Calculated properties

HSE06 hybrid DFT predicts that Cd3MgSeTe3 in P3m1 (+0.75% uniaxial strain along [11-20]) has a lowest zone-center optical phonon frequency (negative if imaginary) of 26.02 cm^-1.

GGA-PBEsol predicts that Mg3Nb2O8 in R-3m has an average volume per atom of 11.9 Å3/atom.

SCAN predicts that Rh6AsP3 in Fmm2 (remark: doubtful: it includes the strain energy of another functional's geometry) has an E_form of -0.69 eV per atom.

HSE06+BSE gives ScLuSi2O7 in C2 (remark: doubtful) a ground-state direct-exciton binding energy of 1.266 eV, a first bright exciton energy E_X of 5.544 eV and a refractive index n at 589 nm with electron-hole interaction of 1.871.

HSEsol predicts that GeSn3O8 in C2/m has a calculated band gap of 2.70 eV.

GGA-PBEsol predicts that Rb2ZnO2 in I4/mmm has an average volume per atom of 22.5 Å3/atom. When Rb2ZnO2 (P21/c) is measured, the volume is 21.15 Å³/atom (diffraction).

vdW-DF-C09 predicts that MgZnCd2S3Se in Cm has a reciprocal of the direction-averaged inverse hole effective mass of 0.352 m_e and a mixing enthalpy with respect to Cm MgCd3S3Se and Cm MgZn3S3Se of 0.934 meV atom⁻¹.

r2SCAN meta-GGA predicts that AlGaAg2O4 in P-6m2 has a calculated direct band gap of 2.542 eV.

GGA-PBEsol gives Pb2TlCsCl6 in R3 (remark: without LO-TO splitting) a maximum zone-center phonon frequency (no LO-TO splitting) of 241 cm^-1.

GGA-PBEsol predicts that Ga2Cu2SSe3 in C2 has a bulk modulus of 75 GPa.

r2SCAN meta-GGA gives 2H-SiC (+2.25% shear strain between [11-20] and [1-100]) a static dielectric constant of 10.0. In experiments on unstrained SiC (6H, P63mc), the static permittivity is 9.66.

r2SCAN meta-GGA gives Zr2PtSi2 in Immm an average volume per atom of 16.9 Å3/atom.

GGA-PBEsol predicts that SnPtMn2 in F-43m (remark: not the ground state; without LO-TO splitting) has a maximum zone-center phonon frequency (no LO-TO splitting) of 202 cm^-1.

mBJ gives Hg3BeS4 in I-42m a reciprocal of the direction-averaged inverse hole effective mass of 0.409 m_e.

HSE06 hybrid DFT predicts that Mg2Zn3SSe4 in R3m has a calculated band gap of 2.78 eV.

r2SCAN meta-GGA gives Ag3Pt2 in Immm a density of 14.52 g/cm³, a nearest-neighbor distance averaged over all atoms of 2.784 Å, a unit-cell edge length a of 2.798 Å, a lattice constant b of 4.152 Å, a c of 14.05 Å and a ⟨d⟩ from the Pt site to its 12 NNs of 2.846 Å.

HSE06+D3(BJ) gives VS2 in P63mc (remark: not the ground state; doubtful) a lowest zone-center optical phonon frequency (negative if imaginary) of 42.55 cm^-1.

r2SCAN+D3(BJ) predicts that Mg5STe4 in I-4m2 has an E_form of -1.14 eV per atom.

optPBE-vdW predicts that MnAl in Pm-3m (+0.8% biaxial strain in the (110) plane) has a calculated band gap of 0.00 eV.

BEEF-vdW gives Ru2W3Ta2 in R-3m an E_form of -0.03 eV per atom.

HSE12s predicts that Ge3Si5 in R3m (-0.8% uniaxial strain along [0001]) (remark: without LO-TO splitting) has a maximum zone-center phonon frequency (no LO-TO splitting) of 510 cm^-1.

r2SCAN meta-GGA gives PbSnS4 in P21/c an average volume per atom of 26.9 Å3/atom.

SevenNet-0 (machine-learned potential) gives NbNi2 in Cmcm (+0.8% biaxial strain in the (001) plane) an average volume per atom of 13.1 Å3/atom.

r2SCAN meta-GGA gives AlIn5P3As3 in P3m1 a reciprocal of the direction-averaged inverse hole effective mass of 0.150 m_e.

MS-PBEl predicts that Ru3AlTa in Cmcm has an E_form of -0.44 eV per atom.

optPBE-vdW gives Sn3CeO8 in Pm-3m an ω_max(Γ) of the simulation cell of 622.2 cm^-1.

BEEF-vdW gives Zr3S3Se2Te in P3m1 (-0.8% biaxial strain in the (0001) plane) a near-Fermi-level density of states (DOS, window half-width ≈ 0.2 eV) of 0.217 states/eV per atom, an E_strained − E_unstrained of 1.111 meV atom⁻¹ and an average in-plane stress (tensile positive) of -0.863 GPa.

r2SCAN meta-GGA predicts that Ta2O5 in Cmmm (+1.2% biaxial strain in the (100) plane) has a calculated direct band gap of 3.249 eV. Experiment gives unstrained Ta2O5 (Amm2) a band gap of 4.0 eV (powder, diffuse reflectance).

G0W0+BSE predicts that Cs2AgI in P4/mmm has a ground-state direct-exciton binding energy of 0.468 eV and a first bright exciton energy E_X of 2.464 eV.

SevenNet-l3i5 (machine-learned potential) predicts that InRuLi2 in F-43m has a shear modulus (VRH average) of 19.41 GPa, a Young's modulus (Voigt–Reuss–Hill average) of 54.09 GPa, a single-crystal elastic constant C11 of 94.99 GPa, a single-crystal elastic constant C12 of 78.89 GPa, a single-crystal elastic constant C44 of 34.51 GPa and a ν_H of 0.393.

rSCAN predicts that half-Heusler PtHfGe in F-43m (+1.2% uniaxial strain along [001]) has an average volume per atom of 19.3 Å3/atom.

HSE06 hybrid DFT predicts that Mg5S3Se2 in Cm has a mean interatomic distance between magnesium and its 4 nearest neighbouring atoms of 2.503 Å.